the Nb-Al-Ga-Sn compound Nb12Al2GaSn [Fm-3] was studied in DFT (PBEsol), where its atomic volume equals 17.2 Å³/atom.
the silver chromium sulfide AgCrS2 [R3m] was studied in DFT (PBEsol), where its atomic volume equals 17.4 Å³/atom. Measurements on it find a volume of 17.93 Å³/atom (4 K, diffraction).
Be4Te3Se [P-43m] was studied in DFT (PBEsol), where its atomic volume equals 20.7 Å³/atom.
Within MACE-MPA-0 (machine-learned potential), Be3B2O6 [P4_2/mnm] is found to have an atomic volume of 7.0 Å³/atom.
Within MACE-MPA-0 (machine-learned potential), Ni2GeSi [Pmc2_1] is found to have an atomic volume of 12.9 Å³/atom.
Ti2SiGe [C2/m] was studied in DFT (PBEsol), where its atomic volume equals 14.9 Å³/atom.
the hafnium zirconium nitride HfZrN2 [P4/mmm] was studied in DFT (PBE), where its atomic volume equals 11.9 Å³/atom.
Within DFT (PBE), MoWSi4 [P4/nmm] is found to have an atomic volume of 13.7 Å³/atom.
the Ni-Cu-Al compound NiCu2Al3 [P-3m1] was studied in DFT (PBEsol), where its atomic volume equals 12.5 Å³/atom.
pretulite (ScPO4) was studied in r2SCAN meta-GGA, where its atomic volume equals 10.5 Å³/atom. In the lab, it shows a volume of 10.50 Å³/atom (diffraction).
Ba3In2O6 [I4/mmm] was studied in DFT (PBEsol), where its atomic volume equals 17.1 Å³/atom. As measured, it has a volume of 17.33 Å³/atom (diffraction).
Na2Li2TaNb3O12 [R3] was studied in MACE-MPA-0 (machine-learned potential), where its atomic volume equals 11.9 Å³/atom.
Within r2SCAN meta-GGA, rock-salt NaF [Fm-3m] is found to have an atomic volume of 12.1 Å³/atom. In experiments on NaF (Fm-3m), the volume is 12.49 Å³/atom (341 K, diffraction).
Within DFT (PBE), InBTeF4 [F-43m] is found to have an atomic volume of 16.5 Å³/atom.
Within PET-OMAD-S (machine-learned potential), Zn3Hg3S4Se2 [P1] is found to have an atomic volume of 23.1 Å³/atom.
Within DFT (PBEsol), face-centered cubic Ru is found to have an atomic volume of 13.4 Å³/atom. In the lab, Ru (P63/mmc) shows a volume of 13.55 Å³/atom (diffraction).
Within DFT (PBE), cubic Nb3Sn is found to have an atomic volume of 18.7 Å³/atom. Experimentally, it has a volume of 18.49 Å³/atom (diffraction).
the indium aluminum telluride InAlTe2 [P-6m2] was studied in vdW-DF-C09, where its atomic volume equals 33.2 Å³/atom.
Within r2SCAN+D3(BJ), InGaTe2 [P63mc] is found to have an atomic volume of 33.2 Å³/atom.
Within PET-MAD-S 1.6 (machine-learned potential), ω-Zr [P6/mmm] is found to have an atomic volume of 23.2 Å³/atom. In the lab, Zr (Im-3m) shows a volume of 23.72 Å³/atom (diffraction).
Sc5AlN6 [C2/m] was studied in r2SCAN meta-GGA, where its atomic volume equals 10.9 Å³/atom.
the lithium bismuth niobium oxide Li2BiNbO6 [C2/m] was studied in SevenNet-0 (machine-learned potential), where its atomic volume equals 13.3 Å³/atom.
Mg3CdSnSiO8 [R3m] was studied in SevenNet-0 (machine-learned potential), where its atomic volume equals 11.4 Å³/atom.
Mg2GeSiO6 [Cc] was studied in DFT (PBEsol), where its atomic volume equals 11.4 Å³/atom.